crystal  space group  system  theory  remark  result  measured
AlB2N2P  I-4m2  under 20 GPa pressure  mBJ  -  calculated lowest direct band-gap energy E_dir 2.146 eV  -
2H-YCuO2  P63/mmc  -0.8% uniaxial strain along [0001]  DFT (r2SCAN)  -  mean lateral strain ε_lat 0.291 %  -
NiWTe  P3m1  -  optB88-vdW  -  DOS within ~0.2 eV of EF 1.038 states/eV per atom; avg. Fermi velocity vF 2.576 10⁵ m/s; c11 83.42 GPa; c12 28.57 GPa; c13 56.62 GPa; c33 143.8 GPa  -
RbScIn2I6  R3  on the lattice of RbYIn2I6  DFT (PBEsol)  -  lowest zone-center optical phonon frequency (negative if imaginary) 25.25 cm^-1; average high-frequency dielectric constant 4.972; n∞ (orientational average) 2.230  -
Cu4Mg2SiGeS8  Pm  -  DFT (PBEsol)  -  transverse acoustic velocity vT in polycrystalline form 2.789 km/s; Debye temperature from elastic constants 351.9 K  -
ZnInAsTe  R3m  -  TASK  -  mh* (harmonic average over directions) 0.424 m₀  -
FeCo4Al3  P4/mmm  fixed FeCo4Ga3 cell  DFT (PBEsol)  without LO-TO splitting  highest-frequency Γ mode without LO–TO splitting 394 cm^-1  -
ZrNb3C3  R3m  under 4.5 GPa pressure  optB86b-vdW  doubtful: the average over energy may be far from the value at the Fermi level itself, and can even change the other way  DOS within ~0.2 eV of EF 0.628 states/eV per atom  -
Sr2AgSn3  Cm  -  MACE-MPA-0 (machine-learned potential)  -  lowest zone-center optical phonon frequency (negative if imaginary) 43.69 cm^-1  -
AlIn3Se8  Cm  -  r²SCAN+D3(BJ)  -  average bond length from In to its 5 closest atoms 2.709 Å; average bond length from Al to its 5 closest atoms 2.572 Å  -
K3LiO2  Pn-3m  -  evGW0@r²SCAN  -  calculated band gap Eg 3.21 eV  -
Zr4NiCo  I422  -  HISS+SOC  -  calculated band gap Eg 0.00 eV  -
ZnZr3Ti2  P4/mmm  -  PET-OMat-S (machine-learned potential)  -  enthalpy of formation -0.05 eV/atom  -
W3Ag  Immm  -  DFT (PBEsol)  -  enthalpy of formation 0.54 eV/atom  -
Cu2Ge3O8  C2/m  -  PBEsol+U  not the ground state  max. atomic spin moment ms 0.687 Bohr magnetons  -
Cd2Pb3S2Te3  R3m  -  DFT (PBEsol)  without LO-TO splitting  highest-frequency Γ mode without LO–TO splitting 258 cm^-1  -
FrRb2TaO4  I-42m  biaxially strained by -1% in the (001) plane  DFT (PBEsol)  without LO-TO splitting  highest-frequency Γ mode without LO–TO splitting 820 cm^-1  -
La3Ag  P4/mmm  -  r²SCAN+D4  -  DOS within ~0.2 eV of EF 1.357 states/eV per atom; avg. Fermi velocity vF 3.141 10⁵ m/s  -
MgLa2ZrO6  C2/m  -  DFT (r2SCAN)  without LO-TO splitting  highest-frequency Γ mode without LO–TO splitting 701 cm^-1  -
ZrSi2C3  Imm2  -1.2% biaxial strain in the (100) plane  B3LYP  -  calculated lowest direct band-gap energy E_dir 1.635 eV  -
AgSn  Amm2  -  DFT (r2SCAN)  -  volumetric mass density 8.126 g/cm3; average nearest-neighbour interatomic distance 2.798 Å; lattice parameter along the a axis 3.352 Å; cell parameter along the b axis 12.42 Å; unit cell dimension c 6.675 Å; average Sn-site bond length (7 nearest neighbors) 3.046 Å  -
Heusler LuAu2In  -  -  PET-OMat-S (machine-learned potential)  -  enthalpy of formation -0.68 eV/atom  -
HgSe  Pnma  -  DFT-LDA  -  mean atomic volume 25.9 A^3/atom  HgSe (F-43m): volume = 28.07 Å³/atom (diffraction)
Cu2HgSiSTe2Se  Cm  +1.2% shear strain between [001] and [010]  SOGGA  -  strain-induced change in total energy 0.263 meV/atom; shear stress τ 0.297 GPa  -
SrMgS2O8  R-3  biaxially strained by +3% in the (0001) plane  DFT (r2SCAN)  without LO-TO splitting  highest-frequency Γ mode without LO–TO splitting 1172 cm^-1  -
MgAuZn2  P4/mmm  -  DFT (PBEsol)  -  calculated band gap Eg 0.00 eV  -
Ta3V2  I4/mmm  -  hybrid DFT (HSE06)  -  mean atomic volume 16.2 A^3/atom  -
Sr2PbO4  I4/mmm  fixed Sr2GeO4 cell  hybrid DFT (HSE06)  -  average nearest-neighbour interatomic distance 2.064 Å; average Pb-site bond length (6 nearest neighbors) 1.984 Å  -
WMoIrPt  Pmmm  -  PBEsol+DMFT  -  largest long-lived d-shell local moment in the paramagnetic state 0.119 Bohr magnetons; max. instantaneous d moment 1.742 Bohr magnetons; mass enhancement m*/m 1.069  -
ScGa3Al2N6  P-4m2  -  HSE06+BSE  -  BSE refractive index at 589 nm 2.396  -
ZrVB4  Immm  -  BEEF-vdW  -  DOS within ~0.2 eV of EF 0.400 states/eV per atom  -
W2RhCu  I4/mmm  -  vdW-DF-cx  -  enthalpy of formation 0.17 eV/atom  -